DFT results

Formula & Symmetry & expt. & Theory & Mean atomic volume [Å^3/atom] \\
\hline
monoclinic Sb2O5 & C2/c, #15 & volume 11.37 Å³/atom (diffraction) & r²SCAN & 11.5 \\